Task: estimate the PBE+U result for Eu4OCl6 in P63mc.
Answer: net spin moment 2.54 μ_B/atom

Q: What does DFT (LDA) give for LaBiFe2O6 in R3 (+2% biaxial strain in the (0001) plane)?
A: The net spin moment is 0.00 μ_B/atom.

Q: What does DFT (r2SCAN) give for Sr2TiRuO6 in P4/mmm?
A: The net spin moment is 0.20 μ_B/atom.

Q: What does DFT-PBE give for Co3Au in Pm-3m (+4.5% uniaxial strain along [111], other dimensions held)?
A: The net spin moment is 1.32 μ_B/atom.

Q: What does DFT-PBEsol give for AgLiMn2O4 in Pmm2?
A: The net spin moment is 0.97 μ_B/atom.

Q: What does DFT-PBE give for Tb2BiO2 in I4/mmm (+3% biaxial strain in the (100) plane, other dimensions held)?
A: The net spin moment is 2.37 μ_B/atom.

Q: What does DFT-PBE give for CaCoNiSb2 in I-4m2?
A: The net spin moment is 0.16 μ_B/atom.

Task: estimate the DFT (r2SCAN) result for Fe3Co10Pd in P3m1.
Answer: net spin moment 1.82 μ_B/atom

Task: estimate the DFT-PBE result for LaYCo2Ge4 in Immm.
Answer: net spin moment 0.00 μ_B/atom

Task: estimate the PBE+U result for Rb2NaVO4 in P21/m.
Answer: net spin moment 0.00 μ_B/atom

Task: estimate the r2SCAN+rVV10 result for PtFe in Pm-3m (remark: not the ground state).
Answer: net spin moment 1.83 μ_B/atom
Experimentally, PtFe (P4/mmm) has a saturation moment per atom of 1.7 μB (magnetization).

Task: estimate the AM05 result for Fe2CO in R-3m.
Answer: net spin moment 0.97 μ_B/atom